Computed values

[rVV10] In3Ga5TeSe7 [P3m1], Hg substituting for Ga (site 3 of 5), 1 in 15: computed energy gap between occupied and unoccupied states = 0.000 eV
[PBEsol] GaRb₄I₅ [I4] (remark: doubtful): effective mass of electrons = 0.61 m₀
[r2SCAN] Sn₆NiCoFe₄ [Immm] (remark: doubtful): G_VRH = 42.51 GPa, E_Hill = 110.2 GPa, largest normal-mode wavenumber at the simulation cell's Brillouin-zone center = 257.9 1/cm, ΔE_mix vs. Cmmm Fe₂CoSn₃ and Cmmm Fe₂NiSn₃ = -2.057 meV per atom, Poisson's ratio (Voigt–Reuss–Hill average) = 0.296, polycrystalline P-wave velocity = 4.277 km s⁻¹
[r2SCAN] Ni₂PtRh [I4̄m2], (100) face, film thickness 3.6 Å: density of states within about 0.2 eV of the Fermi energy = 0.948 states/eV per atom, largest single-site spin moment (m_max) = 1.175 μ_B
[PBEsol] Nb₄Ti₂CN₅ [P1], neutral Nb-site vacancy (VNb) (site 1 of 4), 36-atom simulation cell, with respect to the elemental phases: E_f = 1.9 eV
[PBEsol+DMFT] BiMoO₄ [Pnc2]: computed band gap = 0.0 eV
[r2SCAN] Mg₃SSe₂ [Immm], (100) face, film thickness 7.6 Å: surface energy per unit area = 0.8 J/m²
[HSE12+SOC] AgCa₂N [Cmcm]: computed band gap = 0.0 eV
[HSEsol] MnCaF₆ [C2/m], (010) face, film thickness 8.6 Å: largest single-site spin moment (m_max) = 2.619 μ_B
[PBEsol] Sr₂LiSiO₄F [P2₁/m], Ga replacing Si (GaSi), 1/4 substitution: net spin magnetic moment per cell = 1 μ_B, largest single-site spin moment (m_max) = 0.369 μ_B
[PBEsol] 6H-barium ruthenate, S replacing O (SO) (site 2 of 2), 1/18 substitution: density of states within about 0.4 eV of the Fermi energy = 0.659 states/eV per atom
[PET-OMat-S (machine-learned potential)] AlNiRhY₂ [Imm2] (remark: without LO-TO splitting): highest-frequency Γ mode without LO–TO splitting = 307 1/cm
[HSE06] Nb₄TiGe₃ [I4/mcm], (101) face, film thickness 4.5 Å: electron work function = 4.1 eV
[HISS] Ag5In2Sn2 [P-1], (010) surface, 5.1 Å film (remark: doubtful: it includes the strain energy of another functional's geometry): surface energy per unit area = 0.5 J/m²
[r2SCAN+SOC] ordered Ba₀.₅Ca₀.₅ [P4/nmm], (100) face, film thickness 9.3 Å: density of states within about 0.2 eV of the Fermi energy = 1.347 states/eV per atom
[TASK] PdPt₄Zr [Cmcm], (010) face, film thickness 5.9 Å: computed band gap = 0.0 eV
[HSE06] RbFrSb₃ [Fmmm]: computed largest gap near EF = 0.522 eV, computed energy gap between occupied and unoccupied states = 0.522 eV
[mBEEF] titanium monoboride [Pnma], Pb replacing Ti (PbTi), doped with 25% lead: density of states within about 0.4 eV of the Fermi energy = 0.325 states/eV per atom
[r2SCAN] TlNaCs₂F₆ [Fm3̄m]: a-axis lattice constant = 8.992 Å [observed: a = 8.995 Å (quoted from Schneider and Hoppe's 1970 synthesis paper)]
[r2SCAN] VTiHf₂O₈ [Imm2] (remark: doubtful: the cell and its end members may not have kept one structure): ΔE_mix vs. I41md HfVO₄ and I41md HfTiO₄ = 6.310 meV per atom
[r2SCAN] Pt3Au [P4/mmm], (110) surface, 3.9 Å film: surface energy per unit area = 1.9 J/m²
[r2SCAN] TiZrHfS₆, freestanding sheet: electron affinity χ = 5.6 eV
[HSE06] CuBSSe [Cc], As replacing S (AsS), 1/10 substitution: computed largest gap near EF = 1.959 eV, computed energy gap between occupied and unoccupied states = 0.000 eV
[r2SCAN] TlO₄Br [Pnma], (001) face, film thickness 11.4 Å: surface energy per unit area = 0.1 J/m²
[PBEsol+SOC] NdCo2B2 [I4/mmm], (100) surface, 3.5 Å film: magnetic moment per atom = 1.0 μB per atom
[v2-sregTM] chalcopyrite silver thiogallate [I4̄2d], Zr replacing Ga (ZrGa), doped with 25% zirconium: net spin magnetic moment per cell = 0.967 μ_B, largest single-site spin moment (m_max) = 0.503 μ_B
[optB88-vdW] RuCa₄O₆ [R3̄c]: magnetic moment per atom = 0.2 μB per atom
[MACE-MPA-0 (machine-learned potential)] Cs₂HOCl [P2₁/m]: G_VRH = 5.63 GPa, E_Hill = 14.70 GPa, Poisson's ratio (Voigt–Reuss–Hill average) = 0.304, polycrystalline P-wave velocity = 2.380 km s⁻¹, transverse wave speed cT in a polycrystalline solid = 1.262 km s⁻¹, θD from the mean sound velocity = 135.3 K
[PBEsol] In3Ga5P8 [Fmm2]: computed largest gap near EF = 1.149 eV, computed energy gap between occupied and unoccupied states = 1.149 eV
[PET-MAD-S 1.6 (machine-learned potential)] copper indium diselenide [I4̄2m]: bulk modulus B0 = 23 GPa [observed: CuInSe2 (I-42d): bulk modulus 72 GPa (X-ray diffraction in a diamond anvil cell)]
[SevenNet-l3i5 (machine-learned potential)] Sn₅Cu₆Au [P6̄m2], neutral Cu-site vacancy (VCu) (site 3 of 3), 36-atom simulation cell, with respect to the elemental phases: E_f = 0.2 eV
[LDA] SnTaSe₄ [C2/m]: density of states within about 0.2 eV of the Fermi energy = 0.398 states/eV per atom